Calculated properties

## SbAs$_{2}$Se$_{6}$ [C2/c]
r²SCAN+rVV10 results
density: 5.43 g/cm³
energy above competing phases: 111 meV/atom
cohesive energy: 2.84 eV/atom
states at Fermi level: 0.28 per eV per atom

## ErNiZnSi2 [I-4m2]
r2SCAN results
remark: 4f levels left out
calculated band gap: 0.00 eV

## BaMg2N2 [P-3m1]
HSE06 results
volume: 15.6 Å³ per atom

## CsPdTe [Pnma]
PBEsol results
volume: 38.2 Å³ per atom

## cubic AlLaSrSiO6 [F-43m, No. 216], temperature: 300
HSE06 results
lattice thermal conductivity in its best direction at 300 K by the Boltzmann equation in HSE06: 12.38 W/(m K)
mean lattice thermal conductivity with one isotope of each element at 300 K by the Boltzmann equation in HSE06: 12.42 W/(m K)
share of the heat-carrying phonons' scattering that is by four-phonon collisions at 300 K by the Boltzmann equation in HSE06: 6.0 %
free path beyond which half of the heat is carried at 300 K by the Boltzmann equation in HSE06: 25.5 nm
lattice thermal conductivity along a at 300 K by the Boltzmann equation in HSE06: 12.38 W/(m K)
lattice thermal conductivity along b at 300 K by the Boltzmann equation in HSE06: 12.38 W/(m K)

## ZrMo$_{4}$O$_{14}$ [P$\bar{1}$]
rev-vdW-DF2 results
volume: 15.0 Å³ per atom

## NaLiInBi [P4/nmm], (100) surface
r2SCAN results
remark: perhaps lowered by a distortion
surface energy: 0.35 J/m²

## BeB$_{2}$O$_{4}$ [R$\bar{3}$], temperature: 300, mass of: Be, mass: 28.0
Boltzmann equation in r²SCAN, with Be's mass set to 28 results
mean lattice thermal conductivity at 300 K by the Boltzmann equation in r2SCAN, with one element's mass changed: 69.48 W/(m K)
lattice thermal conductivity in its best direction at 300 K by the Boltzmann equation in r2SCAN, with one element's mass changed: 89.93 W/(m K)
lattice thermal conductivity in its worst direction at 300 K by the Boltzmann equation in r2SCAN, with one element's mass changed: 59.26 W/(m K)
ratio of the best direction's lattice thermal conductivity to the worst's at 300 K by the Boltzmann equation in r2SCAN, with one element's mass changed: 1.52
mean lattice thermal conductivity with one isotope of each element at 300 K by the Boltzmann equation in r2SCAN, with one element's mass changed: 69.95 W/(m K)
mean width of the phonons, as a share of their frequency, at 300 K by the Boltzmann equation in r2SCAN, with one element's mass changed: 0.36 %

## La8Al2W14O51 [P-3]
r2SCAN results
volume: 13.1 Å³ per atom

## Sr2Ca3Si5 [Cmcm]
r2SCAN results
bulk modulus: 52 GPa

## NaCuO [Cmme], (201) surface
r2SCAN results
surface energy: 0.58 J/m²

## Hf$_{2}$Al$_{4}$C$_{5}$ [R$\bar{3}$m]
r²SCAN+D4 results
density: 6.76 g/cm³
energy above competing phases: 20 meV/atom
states at Fermi level: 0.16 per eV per atom

## Ac$_{2}$HPO$_{2}$ [Imm2]
r²SCAN+D4 results
shear modulus: 28 GPa
Young's modulus: 74 GPa

## tetragonal UMoO6 [P4/nmm]
r2SCAN results
net magnetic moment: 0.00 μB per atom

## MnP-type PdSi
r2SCAN results
density: 7.56 g/cm³
cohesive energy: 4.89 eV/atom
states at Fermi level: 0.249 per eV per atom
measured: density = 7.69 g/cm³

## V$_{5}$Mn$_{7}$Fe$_{4}$ [P$\bar{4}$3m], (211) surface
r2SCAN results
surface energy: 2.20 J/m²

## Mg$_{3}$CdZn$_{4}$Si$_{6}$As$_{12}$S$_{2}$ [P1]
r²SCANh results
formation energy: -0.47 eV per atom

## tetragonal NaTlGa2Te4 [P4/mcc]
r2SCAN results
net magnetic moment: 0.00 μB per atom

## BaCu$_{3}$O$_{4}$ [Cmmm]
Boltzmann equation in r²SCAN+U results
remark: without scattering by spins
ratio of the lattice thermal conductivity in r2SCAN+U at 300 K in the best direction to that in the worst: 2.5
lattice thermal conductivity in r2SCAN+U at 300 K in the worst direction: 2.83 W/(m K)
mean lattice thermal conductivity at 300 K by the Boltzmann equation in r2SCAN+U: 5.55 W/(m K)

## Ni2(TeO3)F2 [Pnma], temperature: 300
Boltzmann equation in r²SCAN+U results
mean width of the phonons, as a share of their frequency, in r2SCAN+U at 300 K: 1.6 %
share of the lattice thermal conductivity that is tunnelling between modes in r2SCAN+U at 300 K: 7 %

## Ti$_{4}$NbN$_{5}$ [I4/m], spin-orbit: if heavy
isotropic Eliashberg theory in r²SCAN results
superconducting temperature by isotropic Eliashberg theory: 13.7 K

## Ba2Mn3GaGeAs3 [P1]
r2SCAN results
shear modulus: 27 GPa
Young's modulus: 69 GPa

## Hg2CdZnS4 [P-42m]
r²SCAN+rVV10 results
shear modulus: 18 GPa
Young's modulus: 49 GPa

## Ta$_{6}$O [P$\bar{1}$]
r2SCAN results
net magnetic moment: 0.00 μB per atom

## SrCu3O4 [Pm-3n]
r2SCAN results
largest atomic moment: 0.51 μB
magnetisation: 0.00 T
lead of parallel spins over the best other order: -50 meV per magnetic atom

## MgNb$_{2}$Si$_{2}$ [P4/mbm]
r2SCAN results
net magnetic moment: 0.00 μB per atom

## SnS$_{2}$ [I$\bar{4}$2d]
HSE06+D3 results
calculated least direct gap: 2.79 eV
density: 3.93 g/cm³
energy above competing phases: 115 meV/atom
measured: SnS2 (P-3m1): smallest direct gap = 2.88 eV (optical measurement); SnS2 (berndtite (beta), P-3m1): density = 4.46 g/cm³

## La$_{2}$Sc$_{3}$S$_{6}$ [C2/m]
r2SCAN results
ratio of the second-greatest to the greatest of the three principal plasma energies: 0.97
share of sunlight that a flat surface absorbs: 59 %
transmittance of daylight through a film 200 nm thick: 7 %
plasmonic quality −ε1/ε2 at 555 nm: 0.00
reflectance at 555 nm: 10 %
contrast of the reflectance between polarisations at 555 nm: 3 points

## Ag$_{2}$CdSiTe$_{3}$S [Cm]
r²SCAN+rVV10 results
volume: 28.4 Å³ per atom

## Ca$_{6}$LaN$_{2}$ [P$\bar{3}$m1]
vdW-DF-cx results
net magnetic moment: 0.00 μB per atom

## ThZr$_{2}$Pd [Cmcm]
r2SCAN results
Fermi velocity: 3.06 10⁵ m/s

## Sr$_{3}$PbTe$_{4}$ [R$\bar{3}$m]
r²SCAN+rVV10 results
density: 5.59 g/cm³
energy above competing phases: 14 meV/atom
cohesive energy: 4.01 eV/atom